Simulation summary

Formula	Symmetry	Case	Theory	Remark	Result	measured
YScAlN3	P3m1	oxygen incorporated on the nitrogen sublattice (next to 3 Al and 3 Sc), sublattice concentration 1/12	DFT (PBEsol)	-	theoretical widest DOS gap near the Fermi level E_F 0.329 eV; theoretical E_LUMO − E_HOMO 0.000 eV	-
CrB-type strontium monosilicide	-	(001) slab, 6.1 Å thick film	DFT (PBE)	-	work function φ 3.01 eV	-
CdMnSe2	Cm	-	WC	-	maximum local spin moment 4.546 Bohr magnetons	-
LaGdPt2Bi2	P-4m2	-	PW91+U	-	maximum local spin moment 6.901 Bohr magnetons	-
ordered Sc0.5In0.5N	P4/mmm	(110) slab, 9.0 Å thick film	DFT (PBE)	-	electron affinity χ 3.37 eV	-
2H-aluminum nitride	-	(10-10) slab, 8.1 Å thick film	HSE06+D3(BJ)-ATM	-	theoretical energy band gap 3.76 eV	bulk AlN (hexagonal, P63mc): band gap 5.9 eV (293 K)
InGaAl2P2N2	Pm	-	DFT (PBE)	-	ρ 4.109 g/cm^3; mean nearest-neighbor separation 2.104 Å; cell length a 6.263 Å; b-axis lattice constant 3.559 Å; c 6.275 Å; angle between the a and c axes of the conventional cell 108.4 degrees	-
NbSnS2Se2	Pm	sheet, 2 layers	PBE+D3(BJ)	-	mean nearest-neighbor separation 2.527 Å; thickness excluding van der Waals radii 8.851 Å; mean interlayer distance 5.829 Å	-
ordered InAs0.5Sb0.5	Pmn21	-	MACE-MPA-0 (machine-learned potential)	-	formation energy from the elements -0.17 eV/atom	-
RbKAs2F12	P-1	germanium incorporated on the arsenic sublattice, sublattice concentration 1/4	DFT (PBEsol)	doubtful	substitution energy E_sub 1.64 eV	-
orthorhombic GeS	Pnma	sheet, 1 layer	DFT (LDA)	-	E_vac − E_VBM 4.73 eV	GeS (orthorhombic (GeS-type, Pnma)): ionisation energy 5.7 eV (photoemission)
SnO2	P3221	(0001) surface, 10.6 Å film	HSE06@PBE	-	theoretical energy band gap 3.34 eV	bulk SnO2 (tetragonal): band gap 3.6 eV (bulk value)
Al2NP	P3m1	(11-20) slab, 8.7 Å thick film	SCAN	-	electron affinity χ 3.80 eV	-
LaZnSbO	P4/nmm	(100) surface, 6.3 Å film	HSEsol	-	E_vac − E_VBM 3.23 eV	-
Sn2Si4C5Ge	Pm	neutral missing silicon atom (site 2 of 4), supercell size: 24 atoms, reference: pure elements	DFT (PBE)	-	formation energy 2.20 eV	-
tungsten mononitride	-	(10-10) film, roughly 8 Å in thickness, outermost W sites occupied by Ta	DFT (PBEsol)	-	electronic DOS in a window of about ±0.2 eV centered on the Fermi energy 0.671 states/eV per atom	-
MgZnO2	P3m1	(11-20) surface, 4.9 Å film	DFT (PBE)	-	electron affinity χ 2.96 eV	-
CoRu3	Pm-3m	-	PET-OMat-S (machine-learned potential)	-	volume per atom 13.0 A^3/atom	-
Rb4PCl	Pmn21	(100) slab, 5.3 Å thick film	DFT (PBEsol)	-	surface formation energy 0.12 J m-2	-
FeB-type MnB	Pnma	(001) surface, 8.2 Å film	DFT (PBE)	-	electronic DOS in a window of about ±0.2 eV centered on the Fermi energy 0.646 states/eV per atom; spin polarization near E_F 32.33 %; maximum local spin moment 2.329 Bohr magnetons	-
Ti2MoAl	Fm-3m	(110) slab, 4.4 Å thick film	DFT (LDA)	-	electronic DOS in a window of about ±0.2 eV centered on the Fermi energy 1.596 states/eV per atom	-
B3 aluminum antimonide	-	(110) slab, 13.2 Å thick film	DFT (LDA)	-	surface formation energy 0.72 J m-2	-
Ga2AlAs3	Imm2	(010) slab, 6.0 Å thick film	HSE06@PBE	-	E_vac − E_VBM 5.63 eV	-
MnP2SnSeS5	-	sheet	DFT (LDA)	doubtful	E_vac − E_VBM 5.28 eV	-
TiWSi4	F222	(110) slab, 8.1 Å thick film	optB88-vdW	-	theoretical energy band gap 0.00 eV	-
TiTaC2	R-3m	tungsten incorporated on the titanium sublattice, sublattice concentration 1/7	DFT (PBEsol)	-	substitution energy E_sub 1.98 eV	-
cubic rubidium calcium fluoride	-	neutral missing fluorine atom, supercell size: 40 atoms	DFT (r2SCAN)	-	theoretical widest DOS gap near the Fermi level E_F 5.521 eV; theoretical E_LUMO − E_HOMO 1.077 eV	undoped RbCaF3 (perovskite, Pm-3m): band gap 10.8 eV (impurity luminescence excitation spectrum)
Ca2Cu	Pnma	(010) slab, 4.1 Å thick film	DFT (PBEsol)	-	electronic DOS in a window of about ±0.2 eV centered on the Fermi energy 0.777 states/eV per atom	-
H4CoO2Cl2	C2/m	iron incorporated on the cobalt sublattice, sublattice concentration 1/4	PBEsol0	-	theoretical E_LUMO − E_HOMO 3.913 eV; total magnetic moment per cell 13 Bohr magnetons; maximum local spin moment 3.667 Bohr magnetons	-
titania	P6222	-	GW (G0W0@PBE)	-	theoretical energy band gap 5.64 eV	TiO2 (anatase, I41/amd): band gap 3.2 eV
Cd5ZnS2Se4	P3m1	neutral selenium antisite on the sulfur site (site 1 of 2), supercell size: 36 atoms	DFT (r2SCAN)	-	theoretical widest DOS gap near the Fermi level E_F 1.150 eV	-
Ga2Al3As2Sb3	Cm	-	PW91	-	conduction-band effective mass 0.05 m₀	-